DFT results

Compound; Space group; Case; observed; Method; Remark; Result
rhombohedral HgCdTeSe; R3m, rhombohedral; mobile electrons; -; HSE06 with spin–orbit coupling; -; "maximum power factor per unit relaxation time (PF/τ) for Seebeck magnitudes ≥ 100 μV/K at 600 K 2.0 ×10¹⁰ W/(m K² s); maximum power factor per unit relaxation time (PF/τ) for Seebeck magnitudes ≥ 100 μV/K at 900 K 4.1 ×10¹⁰ W/(m K² s)"
cubic zinc telluride (ZnTe); F-43m, cubic; -; -; r2SCAN; -; "electron-phonon contribution to the band gap temperature coefficient at 300 K (fixed lattice) -0.33 meV/K; electron-phonon zero-point renormalization of the band gap (fixed lattice) -37 meV; vibrational correction to the static bandgap at 300 K without lattice expansion -116 meV"
monoclinic C2H3AgN4; C2/c, monoclinic; -; -; r2SCAN and r2SCAN+rVV10; -; highest polar longitudinal optical phonon frequency 3126 cm^-1
triclinic K2GeSe3; P-1, triclinic; -; -; r2SCAN+rVV10; -; "one-dimensional rms displacement of K atoms at 298 K 0.180 Å; one-dimensional rms displacement of Ge atoms at 298 K 0.134 Å; one-dimensional rms displacement of Se atoms at 298 K 0.159 Å"
cubic CdSc2S4; Fd-3m, cubic; -; -; r2SCAN; -; "one-dimensional rms displacement of Cd atoms at 298 K 0.105 Å; one-dimensional rms displacement of Sc atoms at 298 K 0.097 Å; one-dimensional rms displacement of S atoms at 298 K 0.094 Å"
monoclinic SrAuO2; C2/m, monoclinic; for T = 600 K; -; r2SCAN; -; "lattice thermal conductivity (κl) along [100] 4.2 W m-1 K-1; LTC along the b-axis 2.3 W m-1 K-1; lattice thermal conductivity along the c axis 2.4 W m-1 K-1"
cubic beryllium telluride (BeTe); F-43m, cubic; -; electronic permittivity 6.9; r2SCAN; -; "bandgap temperature coefficient dE_g/dT at 300 K -0.25 meV/K; energy gap shift due to zero-point motion -82 meV; band-gap renormalisation ΔEg at T = 300 K -127 meV; thermal shift of the energy gap on going from 0 to 300 K -45 meV; isotropic average of the electronic dielectric tensor 6.90"
rhombohedral IrTe6Br3; R-3c, rhombohedral; -; -; r2SCAN+rVV10; -; "one-dimensional rms displacement of Ir atoms at 0 K 0.031 Å; one-dimensional rms displacement of Te atoms at 0 K 0.039 Å; one-dimensional rms displacement of Br atoms at 0 K 0.060 Å"
InSb2Te4; R-3m; -; -; PBEsol with spin–orbit coupling; -; "EPC constant λ 0.95; Σλ_ν/λ for the three lowest phonon branches (ν = 1–3) 20 %; superconducting transition temperature 5.3 K; anisotropic superconducting transition temperature 5.5 K; superconducting transition temperature from the McMillan formula 5.4 K; Allen–Dynes Tc 5.6 K"
cubic Co3MnSe4; P-43m, cubic; -; -; r2SCAN; -; "average Co vibrational frequency ωav 172 cm^-1; average Mn vibrational frequency ωav 201 cm^-1; average Se vibrational frequency ωav 151 cm^-1"
rhombohedral CaFeSn(PO4)3; R3c, rhombohedral; -; -; r2SCAN+U and HSE06; -; "ε∞ 2.83; ionic part of the relative permittivity 5.38; n 1.68; birefringence Δn 0.010; reflectivity below the band gap 0.065; electronic dipole polarizability 21.4 Å³ per formula unit"
cubic TiIrZnAl; F-43m, cubic; p-type carriers; -; HSE06 with spin–orbit coupling; -; "peak thermoelectric power factor per relaxation time at 300 K 23 ×10¹⁰ W/(m K² s); peak thermoelectric power factor per relaxation time at 600 K 81 ×10¹⁰ W/(m K² s); peak thermoelectric power factor per relaxation time at 900 K 140 ×10¹⁰ W/(m K² s)"
SrAu2F8; I422; -; -; r2SCAN; -; "average Sr vibrational frequency ωav 134 cm^-1; average Au vibrational frequency ωav 144 cm^-1; average F vibrational frequency ωav 306 cm^-1"
Ba3W2O9; R-3m; -; Ba3W2O9 (R-3c): volume 14.77 Å³/atom (diffraction); r2SCAN; -; cell volume per atom 14 Å3/atom
monoclinic trizinc diantimonide (Zn3Sb2); C2/m, monoclinic; p-type carriers; -; r2SCAN with spin–orbit coupling; The undoped crystal's own electrons and holes change the coefficient by 10 μV/K or more up to 10²⁰ per cm³ at 300 K, up to 10²⁰ at 600 K and up to 10²⁰ at 900 K, and the second set's often at heavier doping and lower temperature too. Those values, of which some even have their sign reversed, hang on the overlap, and on giving electrons and holes the same relaxation time. r2SCAN can close a real gap. HSE06 gives these bands no gap; "Seebeck coefficient (1e+18 cm⁻³ doping, 600 K) -34 uV/K; Seebeck coefficient (1e+19 cm⁻³ doping, 600 K) -28 uV/K; Seebeck coefficient (1e+20 cm⁻³ doping, 600 K) 29 uV/K; Seebeck coefficient (1e+21 cm⁻³ doping, 600 K) 49 uV/K"
Ta3SBr7; Cm; electrons; -; r2SCAN with spin–orbit coupling; The undoped crystal's own electrons and holes change the coefficient by 10 μV/K or more up to 10¹⁹ per cm³ at 900 K, and the second set's often at heavier doping and lower temperature too. Those values hang on the gap, and on giving electrons and holes the same relaxation time. r2SCAN usually makes a gap too narrow. HSE06 gives these bands a gap of 1.58 eV; "Seebeck coefficient (1e+18 cm⁻³ doping, 300 K) -672 uV/K; Seebeck coefficient (1e+19 cm⁻³ doping, 300 K) -474 uV/K; Seebeck coefficient (1e+20 cm⁻³ doping, 300 K) -281 uV/K; Seebeck coefficient (1e+21 cm⁻³ doping, 300 K) -111 uV/K"
tetragonal SrRuB; P4/nmm, tetragonal; -; -; r2SCAN; -; "EPC constant λ 0.34; Σλ_ν/λ for the three lowest phonon branches (ν = 1–3) 12 %; superconducting transition temperature 0.00 K; anisotropic superconducting transition temperature 0.81 K; Sommerfeld constant γ including the electron-phonon factor (1 + λ) 5.3 mJ/(K² mol of formula units); spin-summed density of states at the Fermi energy 0.56 per eV per atom"
BiAs3S6; P21/m; electrons; -; r2SCAN with spin–orbit coupling; The undoped crystal's own electrons and holes change the coefficient by 10 μV/K or more up to 10¹⁸ per cm³ at 900 K, and the second set's often at heavier doping and lower temperature too. Those values hang on the gap, and on giving electrons and holes the same relaxation time. r2SCAN usually makes a gap too narrow. HSE06 gives these bands a gap of 1.26 eV; "Seebeck coefficient (1e+18 cm⁻³ doping, 300 K) -497 uV/K; Seebeck coefficient (1e+19 cm⁻³ doping, 300 K) -300 uV/K; Seebeck coefficient (1e+20 cm⁻³ doping, 300 K) -114 uV/K; Seebeck coefficient (1e+21 cm⁻³ doping, 300 K) -31 uV/K"
orthorhombic indium oxyhydroxide (InO(OH)); Pmn21, orthorhombic; p-type carriers; -; HSE06 with spin–orbit coupling; -; "Seebeck coefficient (1e+18 cm⁻³ doping, 600 K) 840 uV/K; Seebeck coefficient (1e+19 cm⁻³ doping, 600 K) 642 uV/K; Seebeck coefficient (1e+20 cm⁻³ doping, 600 K) 445 uV/K; Seebeck coefficient (1e+21 cm⁻³ doping, 600 K) 262 uV/K"
monoclinic barium metatantalate (BaTa2O6); C2/m, monoclinic; -; -; r2SCAN; -; "lattice vibrational free energy at 50 K 65 meV/atom; lattice vibrational free energy at 100 K 62 meV/atom; lattice vibrational free energy at 200 K 50 meV/atom; lattice vibrational free energy at 298 K 30 meV/atom; lattice vibrational free energy at 600 K -66 meV/atom; lattice vibrational free energy at 1000 K -250 meV/atom"
Zr2TiNi4Sb4; I-42m; electrons; -; r2SCAN with spin–orbit coupling; The undoped crystal's own electrons and holes change the coefficient by 10 μV/K or more up to 10¹⁸ per cm³ at 600 K and up to 10¹⁹ at 900 K, and the second set's often at heavier doping and lower temperature too. Those values hang on the gap, and on giving electrons and holes the same relaxation time. HSE06 gives these bands a gap of 0.69 eV; "peak thermoelectric power factor per relaxation time at 300 K 14 ×10¹⁰ W/(m K² s); peak thermoelectric power factor per relaxation time at 600 K 42 ×10¹⁰ W/(m K² s); peak thermoelectric power factor per relaxation time at 900 K 68 ×10¹⁰ W/(m K² s)"
RuGa2; Fddd; -; -; r2SCAN with spin–orbit coupling; The undoped crystal's own electrons and holes change the coefficient by 10 μV/K or more up to 10¹⁹ per cm³ at 600 K and up to 10¹⁹ at 900 K, and the second set's often at heavier doping and lower temperature too. Those values hang on the gap, and on giving electrons and holes the same relaxation time. HSE06 gives these bands a gap of 0.59 eV; "intrinsic σ/τ along c at 300 K 0.015 ×10¹⁸ per Ω m s; intrinsic σ/τ along c at 600 K 0.49 ×10¹⁸ per Ω m s; intrinsic σ/τ along c at 900 K 2.0 ×10¹⁸ per Ω m s"
frolovite (calcium metaborate tetrahydrate); -; -; refractive index 1.572 (frolovite, at 589 nm); r2SCAN and r2SCAN+rVV10; -; "ε∞ 2.56; ionic part of the relative permittivity 3.85; n 1.60; birefringence Δn 0.031; reflectivity below the band gap 0.053; electronic dipole polarizability 11.5 Å³ per formula unit"
triclinic MoP4O12; P-1, triclinic; -; -; HSE06; -; "ε∞ 2.85; n 1.69; birefringence Δn 0.094; reflectivity below the band gap 0.065; electronic dipole polarizability 20.1 Å³ per formula unit"